Task: estimate the r2SCAN+D3(BJ) result for Ga2SeS (P63mc) (-0.5% biaxial strain in the (0001) plane).
Answer: conduction-band effective mass 0.48 m_e

Q: What does PBEsol give for stannite-type copper manganese tin sulfide (+2.25% biaxial strain in the (001) plane)?
A: The net spin moment is 0.60 μ_B/atom.
In the lab, unstrained Cu2MnSnS4 (I-42m) shows a saturation moment per atom of 0.5875 μB (in a saturating field, 1.4 K, vibrating-sample magnetometry).

Q: What does revPBE+D3 give for GaInPSb (R3m) (+1.6% uniaxial strain along [0001], other dimensions held)?
A: The strain energy is 2.402 meV atom⁻¹ and the uniaxial normal stress (compression negative) is 1.779 GPa.

Q: What does WC give for CNTS (Fmm2)?
A: The DOS near EF (about ±0.4 eV) is 0.602 states/eV per atom.